DFT results

formula & symmetry & case & experimental value & method & calculated band-gap energy [eV] \\
\hline
BaYCuCoO5 & P4mm & +1% uniaxial strain along [100] & - & DFT-PBEsol & 0.00 \\
NbTa$_2$C$_2$Si & I4mm, No. 107 & - & - & DFT-PBE & 0.00 \\
ZnCdSnO$_3$ & Imm2, No. 44 & - & - & r2SCAN+rVV10 & 0.00 \\
Au$_3$Si & Fm-3m, No. 225 & - & - & WC & 0.00 \\
VNb$_2$N$_3$ & C2/m, No. 12 & - & - & DFT-PBE & 0.00 \\
ZrNb$_3$O$_8$ & I-42m, No. 121 & +1.5% biaxial strain in the (110) plane & - & DFT-PBEsol & 0.00 \\
MgCdTe2 & R3m & - & - & GLLB-SC & 2.41 \\
Zn$_3$Cd$_3$As$_4$ & P-42m, No. 111 & - & - & DFT-PBE & 0.00 \\
HfSnS2Se2 & P3m1 & -1% biaxial strain in the (0001) plane & - & GW (G0W0 from PBE) & 0.74 \\
SiGe & P-3m1, No. 164 & - & Si0.5Ge0.5 (alloy, amorphous): optical gap = 1.45 eV (film, hydrogenated a-Si,Ge:H, about 50 at.% Ge, glow discharge, Tauc plot) & LAK & 0.81 \\
SnSi7Ge8 & P-4m2 & +3% shear strain between [001] and [100] & - & GFN1-xTB (tight binding) & 0.24 \\
LuYAl2O6 & P4/mmm & at 4.5 GPa & - & HSE06@PBE & 4.81 \\
TaZrSe$_4$ & P-3m1, No. 164 & - & - & DFT (LDA) & 0.00 \\
WZ AlAs & - & +0.75% uniaxial strain along [1-100] & unstrained AlAs (zinc blende, F-43m): band gap = 2.15 eV (300 K, indirect) & DFT-HSE06 & 2.35 \\
MoWTe$_4$ & Pm, No. 6 & -2% biaxial strain in the (001) plane & - & rev-vdW-DF2 & 0.00 \\
La$_2$SrP$_2$Cl$_2$ & Cc, No. 9 & -1% biaxial strain in the (001) plane & - & HSE06@PBE & 1.89 \\
Ru$_2$YP$_2$ & I4/mmm, No. 139 & -1% uniaxial strain along [001] & - & LDA (VWN) & 0.00 \\
Pb$_2$SSe & - & ultrathin sheet, +2% uniaxial strain in its plane, at right angles to a shortest lattice vector & - & DFT-r2SCAN & 1.79 \\
Ba2ZrNbO6 & P4/mmm & - & - & DFT-PBE & 0.00 \\
Pd$_3$Co$_3$Fe$_2$ & P-4m2, No. 115 & - & - & LAK & 0.00 \\
HBr & I4mm, No. 107 & - & - & HSE06@PBE & 5.41 \\
HgZn4S3Se2 & Cm & -2% biaxial strain in the (0001) plane & - & HSE06@PBE & 1.02 \\
Al$_3$P$_2$As & P3m1, No. 156 & - & - & DFT-PBE & 1.34 \\
HfGeO$_4$ & R-3m, No. 166 & - & - & HSE06@PBE & 6.17 \\
RuLaSrBaO$_6$ & R3, No. 146 & -4.5% biaxial strain in the (0001) plane & - & HSE06@PBE & 2.23 \\
TiZrPb$_2$O$_6$ & Imm2, No. 44 & +3% shear strain between [010] and [001] & - & HSEsol & 3.90 \\
HfZrBa$_2$O$_6$ & P4/mmm, No. 123 & on the lattice of Pb2ZrHfO6 & - & HSE06@PBE & 5.17 \\
LaAsSe$_3$ & P2$_1$/m, No. 11 & - & - & DFT-PBE & 0.63 \\
Al$_2$CoO$_4$ & Fd-3m, No. 227 & +1.2% biaxial strain in the (001) plane & Al2CoO4 (Fd-3m): band gap = 3.9 eV (powder, nanostructure, diffuse reflectance) & DFT-HSE06 & 5.05 \\
Pt$_{10}$HfCa & P6/mmm, No. 191 & - & - & DFT-PBEsol & 0.00 \\
AgZrTeSe & R3m, No. 160 & - & - & DFT-PBEsol & 0.00 \\
AlPS$_2$Te$_2$ & C2, No. 5 & - & - & GW (G0W0 from PBE) & 1.41 \\